Calculated properties

Crystal; Space group; Theory; Atomic volume [A^3/atom]; expt.
CsHf3Bi4Te; P6/mmm; r2SCAN; 33.9; -
BeGa₂O₄; P2₁/m; r2SCAN; 11.2; -
BaCr₂VO₆; Cmcm; r2SCAN+U; 13.9; -
CaP4; P41212; r2SCAN+rVV10; 22.9; -
Bi₂MgTe₄; Fd3̄m; r2SCAN+rVV10; 36.1; -
W₄Al₃B₄; Immm; r2SCAN+rVV10; 11.3; -
chalcopyrite copper indium telluride; -; HSE06; 30.6; volume 29.33 Å³/atom (diffraction)
LaLu₃Pd₂; P4/mmm; r2SCAN; 24.6; -
pyrochlore yttrium pyrogermanate; Fd3̄m; r2SCAN; 11.1; Y2Ge2O7 (P43212): volume 13.01 Å³/atom (295 K, diffraction)
Cs3Sc(BO3)2; P21/c; r2SCAN; 19.4; -
K2Cd2W2Te4Br3Cl3; R3; r2SCAN+rVV10; 28.5; -
pyrochlore bismuth pyrotitanate; -; r2SCAN+rVV10; 12.4; -